CuAlCr₄S₈ [F4̄3m, cubic] was studied in DFT-PBE, where its volume equals 18 Å³ per atom. Experiment gives unstrained GeF2 (P212121) a volume of 16.73 Å³/atom (diffraction). Within rev-vdW-DF2, GeF₂ [P2₁2₁2₁, orthorhombic] ((100) biaxial strain, ε = +1%) is found to have a volume of 16 Å³ per atom.